First-principles data

Experimentally, unstrained FePt (P4/mmm) has a net moment of 1.7 μB/atom. Within LDA, L10 FePt ((001) plane strained biaxially by +1.5%) is found to have a magnetic moment of 1.57 μB per atom. TiTaCu2 in Fm-3m was studied in EAM (force field), where its volume per atom equals 14.5 Å³ per atom. In experiments on ZnO (P63mc), the volume is 11.90 Å³/atom (293 K, diffraction). ZnO in P4/mmm was studied in LDA, where its volume per atom equals 13.4 Å³ per atom. Within MACE-MPA-0+D3(BJ) (machine-learned potential), Ga3AsSb2 in I-4m2 ([001] axis strained uniaxially by +1.2%) (remark: without LO-TO splitting) is found to have a maximum zone-center phonon frequency (no LO-TO splitting) of 234 cm^-1. Within PBEsol, cubic LaAlO3 in Pm-3m (+1% biaxial strain in the (001) plane, other dimensions held) is found to have a total energy per atom referenced to zero strain of 3.121 meV atom⁻¹ and an average in-plane normal stress (+ tensile, − compressive) of 4.684 GPa. Ge2Ga2S5 in P-3m1 was studied in LDA, where its volume per atom equals 18.2 Å³ per atom. Within r2SCAN+rVV10, Sr2NiTeO6 in I4/m (remark: not the ground state) is found to have a magnetic moment of 0.20 μB per atom. Within rev-vdW-DF2, PbGeBr6 in P312 is found to have a volume per atom of 34.5 Å³ per atom. A free-standing 2D crystal of TiSn2Se6 (uniaxially strained by +3% along a shortest lattice vector, transverse dimensions unchanged) was studied in PBE, where its mean distance to the closest neighbouring atom equals 2.667 Å, its thickness d from the bottommost to the topmost atom equals 3.166 Å, its d_min(Sn–first shell) equals 2.723 Å and its maximum first-shell Sn–neighbour separation r_max equals 2.781 Å. Within r²SCAN, B3P2As in I-4m2 is found to have a lowest optical phonon frequency at Γ (imaginary shown as negative) of 220.8 cm^-1. VTiTaC3 in I4mm ((001) plane strained biaxially by +0.8%) was studied in PET-OMat-S (machine-learned potential), where its volume per atom equals 10.4 Å³ per atom. Within PET-MAD-S 1.6+D3(BJ) (machine-learned potential), BiTeCl in P63mc is found to have a lowest optical phonon frequency at Γ (imaginary shown as negative) of 20.05 cm^-1. Within LDA, InAl2Sb3 in I-4m2 is found to have a calculated band gap Eg of 0.92 eV. When NaNiO2 (C2/m) is measured, the volume is 9.98 Å³/atom (diffraction). O'3-NaNiO2 in C2/m was studied in PBEsol, where its volume per atom equals 9.8 Å³ per atom. ordered AgTa0.5Nb0.5O3 in R3 was studied in SevenNet-0 (machine-learned potential) (remark: without LO-TO splitting), where its maximum zone-center phonon frequency (no LO-TO splitting) equals 889 cm^-1. GaAlN2 in C2 was studied in HSE06@PBE, where its calculated Eg^dir equals 3.427 eV. Within GFN1-xTB (tight binding), In3Ga2AlAs6 in P3m1 (remark: without LO-TO splitting) is found to have a maximum zone-center phonon frequency (no LO-TO splitting) of 319 cm^-1. CaPb2PSb in P3m1 was studied in PBEsol, where its lowest optical phonon frequency at Γ (imaginary shown as negative) equals 39.35 cm^-1. Within PBEsol, TaVS5 in I4mm (at 2 GPa) is found to have a cell length a of 6.244 Å, a c lattice constant of 10.75 Å, a theoretical density of 3.108 g/cm³, a mean distance to the closest neighbouring atom of 2.190 Å, a d_min(V–first shell) of 2.132 Å and a maximum first-shell V–neighbour separation r_max of 2.211 Å. Within PET-OMAD-S (machine-learned potential), NaYBi6 in P4/mmm ([001] axis strained uniaxially by +0.75%) is found to have a volume per atom of 29.1 Å³ per atom. Sc2Ni2Sn in P4/mbm was studied in r²SCAN, where its DOS near EF (about ±0.2 eV) equals 0.608 states/eV per atom. Within PBEsol, TiSi in F-43m is found to have a ΔE relative to Cmmm of 1298 meV atom⁻¹. MoPb2 in P6222 was studied in PET-OMat-S (machine-learned potential), where its lowest optical phonon frequency at Γ (imaginary shown as negative) equals 34.36 cm^-1. ordered In0.5Al0.5P0.5As0.5 in R3m ((0001) plane strained biaxially by +1%) was studied in PBEsol, where its lowest optical phonon frequency at Γ (imaginary shown as negative) equals 67.27 cm^-1.